SrSiO3 [P-1] by mBEEF (remark: doubtful: it includes the strain energy of another functional's geometry) => formation energy -3.31 eV per atom [experimental value: SrSiO3 (C2/c): formation enthalpy -1633 kJ/mol (298 K, Kubaschewski's thermochemical tables)]
Sc4NbCo5 [P4/mmm], (1 1 0) surface plane, 8.7 Å film by DFT (r2SCAN) => density of states within about 0.2 eV of the Fermi level 0.622 states/eV per atom, spin polarisation near the Fermi level -6.82 %, largest spin moment on one atom 1.422 μB
Sc4Pd2AuGa [R-3m], (10-10) surface plane, 4.0 Å film by hybrid DFT (HSE06) => work function 3.21 eV
SrTa2Nb2O6 [P4/mmm] by DFT (r2SCAN) => lattice constant a 4.161 Å, lattice constant c 8.077 Å
MgSbSe2I [C2/m], (100) surface, 6.6 Å film by PET-OMat-S (machine-learned potential) => surface energy 0.16 J/m²
Nb5Sn [C2/m] by DFT (r2SCAN) => density of states within about 0.4 eV of the Fermi level 0.803 states/eV per atom
Zr4CoPt [I422] by PET-OMat-S (machine-learned potential) => formation energy -0.51 eV per atom
Hf4Bi2AsP [P-3m1], neutral vacant Hf site (next to 3 P), 32-atom cell by DFT (r2SCAN) => mean outward shift of the defect site's first shell of neighbours -0.011 Å, largest shift of a host atom 0.086 Å
VRuCoGa [P4mm] by PET-OMat-S (machine-learned potential) => elastic constant C44 94.81 GPa, Poisson's ratio (Hill average) 0.311, longitudinal speed of sound in a polycrystal 5.841 km/s, transverse speed of sound in a polycrystal 3.057 km/s, elastic Debye temperature 434.0 K
MnAl [P4/mmm], Pt on the Al site, 1 in 16 by DFT (r2SCAN) => density of states within about 0.4 eV of the Fermi level 0.510 states/eV per atom, spin polarisation near the Fermi level -40.98 %, net spin moment of the cell 42.45 μB, largest spin moment on one atom 2.820 μB
Zr3Se2Te4 [P-3m1], Bi on the Zr site (next to 6 Te), 1 in 12 by rVV10 => density of states within about 0.4 eV of the Fermi level 0.343 states/eV per atom
Cd5Hg3Te8 [P-4] by DD-r2SCANH+SOC => computed widest gap near the Fermi level 0.705 eV, computed gap between filled and empty levels 0.705 eV